Crystal & Symmetry & Theory & Volume per atom [Å³/atom] & experiment \\
\hline
La$_{3}$Sm$_{9}$Sc$_{7}$Ga$_{9}$Al$_{3}$SbO$_{48}$ & No. 146 & DFT-r2SCAN & 13 & - \\
AgGaSi2As4 & I-42m & DFT-r2SCAN & 22 & - \\
W$_{7}$O$_{18}$(PO$_{4}$)$_{2}$ & No. 150 & r2SCAN+U & 15 & - \\
NaAgZn$_{4}$Sc$_{2}$O$_{8}$ & No. 166 & DFT-PBEsol & 12 & - \\
ZnGeClF$_{3}$ & No. 198 & DFT-HSE06 & 23 & - \\
Be$_{2}$Ge$_{5}$N$_{8}$ & No. 11 & DFT-r2SCAN & 10 & - \\
La6IrO12 & R-3 & DFT-r2SCAN & 16 & - \\
(SF$_{3}$)(BF$_{4}$) & No. 62 & r2SCAN+rVV10 & 12 & volume 13.77 Å³/atom (diffraction) \\